Calculated properties

Calculations on Ge3Si5 in R3m (-0.8% uniaxial strain parallel to [0001]) with Tersoff (force field) yield a total energy per atom referenced to zero strain of 0.686 meV/atom and a uniaxial stress (tension positive) of -1.311 GPa. With MACE-MPA-0 (machine-learned potential), we obtain for Mg2CaP2 in P-3m1 a V/N of 22 Å^3/atom. With PBEsol, we obtain for double perovskite YBa2SbO6 a formation enthalpy of -2.8 eV/atom. Calculations on NbSn2PtTe8 in P2/m with r²SCAN+D3(BJ) yield a mean distance d_avg of the 3 nearest atoms from the Te site of 2.861 Å. Calculations on Ba4Se3Te in Pmmm with optB88-vdW (remark: doubtful: it includes the strain energy of another functional's geometry) yield a formation enthalpy of -2.1 eV/atom. Calculations on MgBaO2 in P4/nmm with r2SCAN yield a calculated VBM–CBM gap of 3.2 eV. With LDA, we obtain for CaNiF6 in R-3 (+4.5% uniaxial strain along [1-100], other dimensions held) a total energy per atom referenced to zero strain of 6.426 meV/atom and a uniaxial stress (tension positive) of 3.815 GPa. With r2SCAN, we obtain for RuSi in Pnma (on the lattice of PtSi) a mean NN distance of 2.461 Å and a mean distance d_avg of the 10 nearest atoms from the Ru site of 2.681 Å. With rVV10, we obtain for GaAgP2Se5S in P1 (remark: doubtful: the gap is so narrow that the bands may be inverted) a mh* (harmonic average over directions) of 0.655 m_e. Calculations on Co2B in I4/mcm with HSE06 yield a DOS within ~0.4 eV of EF of 0.231 states/eV per atom, an electron spin polarization in an energy window around EF of -27.10 % and a largest local spin magnetic moment μ_spin of 1.659 μ_B. As measured, Co2B (I4/mcm) has an ordered moment of 0.764 μB (for Co, saturation magnetization). With r2SCAN, we obtain for In4NAs2Sb in P3m1 a lowest Γ-point phonon frequency excluding acoustic modes (imaginary reported as negative) of 28.24 cm-1. Calculations on GaAl3Cd4As4O4 in P1 with r²SCAN+D3(BJ)-ATM (remark: doubtful) yield an average high-frequency dielectric constant of 7.941 and a directionally averaged long-wavelength refractive index of 2.818. With LDA, we obtain for B8 AlAs (uniaxial strain ∥ [0001]: +2%, transverse dimensions constant) a lowest Γ-point phonon frequency excluding acoustic modes (imaginary reported as negative) of 149.8 cm-1. With HSE03, we obtain for BaTeSe2 in P4mm (-2% (001) biaxial strain) a calculated VBM–CBM gap of 0.0 eV. Calculations on SnGe5P6 in Cm with rVV10 yield a DOS within ~0.4 eV of EF of 0.096 states/eV per atom, a Hill shear modulus of 25.07 GPa, a Hill Young's modulus EH of 62.31 GPa and an isotropic Poisson ratio (VRH) of 0.243. With PET-OMat-S+D3(BJ) (machine-learned potential), we obtain for emplectite BiCuS2 (uniaxial strain ∥ [001]: -2.4%, transverse dimensions constant) a total energy per atom referenced to zero strain of 3.981 meV/atom and a uniaxial stress (tension positive) of -2.599 GPa.